Calculated properties

Calculations on NiAl2 (I4/mmm) (+2.25% shear strain between [001] and [100]) with PW91 (remark: without LO-TO splitting) yield a highest-frequency Γ mode without LO–TO splitting of 452 cm^-1. Calculations on GeSi₃ (R3m, no. 160) ((0001) plane strained biaxially by +2.4%, remaining dimensions unchanged) with Tersoff (force field) (remark: without LO-TO splitting) yield a highest-frequency Γ mode without LO–TO splitting of 488 cm^-1. As measured, Si0.75Ge0.25 (diamond-type random alloy, Fd-3m) has a highest zone-centre phonon of 502 cm⁻¹ (film, 300 K, Raman scattering). With MACE-MPA-0 (machine-learned potential), we obtain for Cd2SSe (P3m1) (remark: without LO-TO splitting) a highest-frequency Γ mode without LO–TO splitting of 239 cm^-1. Calculations on Ag₂CuIn (P4/mmm, no. 123) with DFT-PBEsol (remark: without LO-TO splitting) yield a highest-frequency Γ mode without LO–TO splitting of 177 cm^-1. With DFT-PBEsol, we obtain for Ga₂In₃N₆Sc (Cm, no. 8) (remark: without LO-TO splitting) a highest-frequency Γ mode without LO–TO splitting of 644 cm^-1. With DFT-PBEsol, we obtain for matlockite (ClFPb) (P4/nmm, no. 129) (uniaxial strain ∥ [001]: -3%) (remark: without LO-TO splitting) a highest-frequency Γ mode without LO–TO splitting of 290 cm^-1. Calculations on CsCl-type HgLi with PBE+D3(BJ) (remark: without LO-TO splitting) yield a highest-frequency Γ mode without LO–TO splitting of 285 cm^-1. Calculations on GeBiSbS4 (I-4m2) with MACE-MPA-0 (machine-learned potential) (remark: without LO-TO splitting) yield a highest-frequency Γ mode without LO–TO splitting of 233 cm^-1.